C14H10O10 (P-1): calculated and measured properties

### Volume
| source | value | notes |
|---|---|---|
| r2SCAN+rVV10 | 8.7 Å³/atom | calculated |
| experiment | 9.08 Å³/atom | 100 K, diffraction |